First-principles data

| Compound | Symmetry | Case | Method | Remark | Calculated E_g [eV] | lab value |
|---|---|---|---|---|---|---|
| InSbSe₃ | R3m, No. 160 | 2D form, N = 2 layers | HSE06 | - | 0.7 | bulk InSbSe3 (α, orthorhombic): band gap 1.1 eV |
| NbAlN₂ | R-3m, No. 166 | (11-20)-oriented surface, 5.7 Å thick layer | LDA | - | 0.0 | - |
| NiPdSi₂ | Pmm2, No. 25 | (110)-oriented surface, 11.4 Å thick layer | r2SCAN+rVV10 | - | 0.0 | - |
| WTiO₅ | Pmn2₁, No. 31 | (100)-oriented surface, 7.6 Å thick layer | HSEsol | - | 3.5 | - |
| zinc-blende GaN | F-43m, No. 216 | (110)-oriented surface, 11.1 Å thick layer | HSE06@PBE | - | 2.8 | bulk GaN (zincblende, F-43m): band gap 3.3 eV (0 K, direct) |
| NiAl | - | (110) film, about 10 Å thick, with Fe for the outermost Al | WC | - | 0.0 | - |
| FeAgAs | P4/nmm, No. 129 | (001)-oriented surface, 6.0 Å thick layer | PBEsol | doubtful | 0.0 | - |
| Co | - | (110) film, about 9 Å thick, with Pd for the outermost Co | LDA | - | 0.0 | - |
| chalcopyrite SnZnP₂ | - | (110)-oriented surface, 4.0 Å thick layer | HSE06@PBE | - | 1.8 | bulk SnZnP2 (I-42d): band gap 1.66 eV (298 K, direct) |
| monoclinic ZrO2 | P21/c | (001) surface, 10.4 Å film | r2SCAN | - | 4.0 | bulk ZrO2 (P21/c): band gap 5.5 eV |
| Cd3Hg2SeTe4 | I-4m2 | - | WC | - | 0.0 | - |
| GaInSSe | R3m, No. 160 | 2D form, N = 2 layers | PBE+D3 | - | 1.4 | - |
| CuPt-ordered GaInSb₂ | R3m, No. 160 | (11-20)-oriented surface, 6.8 Å thick layer | PBE | - | 0.2 | bulk Ga0.5In0.5Sb (alloy, F-43m): band gap 0.34 eV |
| Cu₂O | Pn-3m, No. 224 | (111)-oriented surface, 9.8 Å thick layer | HSE03 | - | 1.6 | bulk Cu2O (cuprite, Pn-3m): band gap 2.17 eV |
| NiRuSi₂ | P2₁, No. 4 | (100)-oriented surface, 13.7 Å thick layer | WC | - | 0.0 | - |
| Bi₄AsTeSe₃Br | Cm, No. 8 | - | LDA | doubtful: the gap is so narrow that the bands may be crossed or inverted | 0.1 | - |
| Pt₄S₄TeSe₃ | - | 2D form | HSE06@PBE | - | 1.9 | - |
| Ag | - | thin (0001)-oriented layer, ~10 Å thick | PBEsol | - | 0.0 | - |
| InGa3P2Sb2 | Cm | - | HSE06 | - | 0.9 | - |
| Ge₃C | P3m1, No. 156 | - | revPBE+D3(BJ) | - | 0.0 | - |
| Ca₂Sr₂SiGe | Pmn2₁, No. 31 | (100)-oriented surface, 4.9 Å thick layer | PW91 | - | 0.0 | - |
| SnPbSTe | R3m, No. 160 | - | mBJ | - | 0.5 | - |
| In | - | thin (10-11)-oriented layer, ~12 Å thick | r2SCAN+rVV10 | - | 0.0 | - |
| AlN | Fm-3m, No. 225 | - | HSE06@PBE | - | 6.0 | AlN (adamantine, P63mc): band gap 6.2 eV (300 K) |